## scandium tantalate (ScTaO4) (space group No. 119)
PBEsol results
remark: without LO-TO splitting
highest-frequency Γ mode without LO–TO splitting: 676 1/cm

## scandium gallium aluminum nitride (Sc3Ga2AlN6) (space group No. 12)
PET-MAD-S 1.6 (machine-learned potential) results
remark: without LO-TO splitting
highest-frequency Γ mode without LO–TO splitting: 741 1/cm

## rocksalt indium antimonide (space group No. 225), +1.5% biaxial strain in the (001) plane
LDA results
remark: without LO-TO splitting
highest-frequency Γ mode without LO–TO splitting: 122 1/cm
experiment: unstrained InSb (zincblende, F-43m): highest zone-centre phonon 179.6 cm⁻¹ (300 K, polarized micro-Raman)

## beryllium zinc oxide (Be5ZnO6) (space group No. 8)
SevenNet-0+D3(BJ) (machine-learned potential) results
remark: without LO-TO splitting
highest-frequency Γ mode without LO–TO splitting: 938 1/cm

## BN (space group P-6m2)
r2SCAN+rVV10 results
remark: without LO-TO splitting
highest-frequency Γ mode without LO–TO splitting: 1367 1/cm
experiment: BN (hexagonal, AA' stacking, P63/mmc): highest zone-centre phonon 1367 cm⁻¹ (infrared spectroscopy)

## Bi2Sb2STe5 (space group No. 12)
PBE+D3(BJ) results
remark: without LO-TO splitting
highest-frequency Γ mode without LO–TO splitting: 171 1/cm

## c-boron phosphide
PBEsol results
remark: without LO-TO splitting
highest-frequency Γ mode without LO–TO splitting: 811 1/cm
experiment: highest zone-centre phonon 794 cm⁻¹ (zinc blende, 300 K, Raman scattering)

## In3PAs2 (space group No. 156), +2% uniaxial strain along [0001], other dimensions held
GFN1-xTB (tight binding) results
remark: without LO-TO splitting
highest-frequency Γ mode without LO–TO splitting: 319 1/cm

## MgSnO3 (space group R3c), -1% uniaxial strain along [0001]
PBE results
remark: doubtful; without LO-TO splitting
highest-frequency Γ mode without LO–TO splitting: 618 1/cm

## CsAsBr4 (space group No. 65)
LDA results
remark: without LO-TO splitting
highest-frequency Γ mode without LO–TO splitting: 212 1/cm

## intermetallic Co2HfPt2 (space group No. 139)
MACE-MPA-0 (machine-learned potential) results
remark: without LO-TO splitting
highest-frequency Γ mode without LO–TO splitting: 182 1/cm

## zincblende germanium carbide (space group No. 216), +3.6% uniaxial strain along [111]
PET-OMAD-S (machine-learned potential) results
remark: without LO-TO splitting
highest-frequency Γ mode without LO–TO splitting: 649 1/cm

## intermetallic CuInAl (space group No. 216)
PBE results
remark: without LO-TO splitting
highest-frequency Γ mode without LO–TO splitting: 205 1/cm

## magnesium tin oxide (MgSn3O4) (space group No. 99)
rev-vdW-DF2 results
remark: without LO-TO splitting
highest-frequency Γ mode without LO–TO splitting: 625 1/cm

## sodium lithium tantalum oxide (NaLiTa2O6) (space group No. 146)
MACE-MPA-0 (machine-learned potential) results
remark: without LO-TO splitting
highest-frequency Γ mode without LO–TO splitting: 917 1/cm

## GaAlSb2 (space group R3m), +1.12% shear strain between [1-100] and [11-20]
CHGNet 0.3.0+D3(BJ) (machine-learned potential) results
remark: without LO-TO splitting
highest-frequency Γ mode without LO–TO splitting: 272 1/cm

## TaSi3C4 (space group No. 156)
GFN1-xTB (tight binding) results
remark: without LO-TO splitting
highest-frequency Γ mode without LO–TO splitting: 808 1/cm

## ordered PbS0.5Se0.5 (space group No. 10), +2% biaxial strain in the (010) plane
PBEsol results
remark: without LO-TO splitting
highest-frequency Γ mode without LO–TO splitting: 206 1/cm

## ordered Sn0.5Ge0.5O (space group No. 129), +4.5% biaxial strain in the (001) plane
LDA results
remark: without LO-TO splitting
highest-frequency Γ mode without LO–TO splitting: 502 1/cm

## cubic YSn3, -1.2% uniaxial strain along [111]
optB88-vdW results
remark: without LO-TO splitting
highest-frequency Γ mode without LO–TO splitting: 137 1/cm

## WMoS2Se2 (space group No. 187), -3.6% biaxial strain in the (0001) plane
rev-vdW-DF2 results
remark: without LO-TO splitting
highest-frequency Γ mode without LO–TO splitting: 434 1/cm

## spinel Y2CdS4
PBEsol results
remark: without LO-TO splitting
highest-frequency Γ mode without LO–TO splitting: 332 1/cm

## GeBi2Te4, isolated sheet
PET-OMat-S (machine-learned potential) results
remark: without LO-TO splitting
highest-frequency Γ mode without LO–TO splitting: 150 1/cm

## MgHg4O5 (space group R3m)
LDA results
remark: without LO-TO splitting
highest-frequency Γ mode without LO–TO splitting: 615 1/cm